Calculated properties

Formula, Space group, Functional, Remark, Lattice constant b [Å], experiment
orthorhombic Au1 In2 Yb1, "Cmcm, #63", r²SCAN, doubtful: two programs disagree under PBEsol, 10.77, "a = 4.559, b = 10.764, c = 7.552 Å (diffraction, on the paper's own axes)"